Calculated properties

compound	space group	experiment	functional	volume [Å³ per atom]
PaTlO3	#221	-	DFT (r2SCAN)	16.8
VPt2O6	#87	-	r2SCAN+U	13.0
VSiF8	Pmna	-	r2SCAN+U+rVV10	11.4
TiSiSe3	#12	-	r2SCAN+rVV10	22.9
AlMo3Ge4Si	#5	-	DFT (r2SCAN)	14.8
V2AlO6	#136	-	DFT (r2SCAN)	9.4
GaNiTa	#194	-	DFT (r2SCAN)	14.1
ordered CuSe0.5S0.5	#129	-	DFT (r2SCAN)	18.6
CsPrMgCd2S5	P3m1	-	DFT (r2SCAN)	27.4
Al2Ba3Ge3	#189	-	vdW-DF3-opt2	30.3
Al2GaIn2O6N	#186	-	DFT (r2SCAN)	11.0
Ni3BeB2	Fmm2	-	DFT (r2SCAN)	8.2
In2Ru3Sb5	#217	-	r2SCAN+rVV10	20.5
Ti4BiLu3O14	#166	-	r2SCAN+U	11.7
ThH2S	#59	-	DFT (r2SCAN)	14.3
TaB	I41/amd	TaB (Cmcm): volume 11.21 Å³/atom (diffraction)	DFT (r2SCAN)	11.2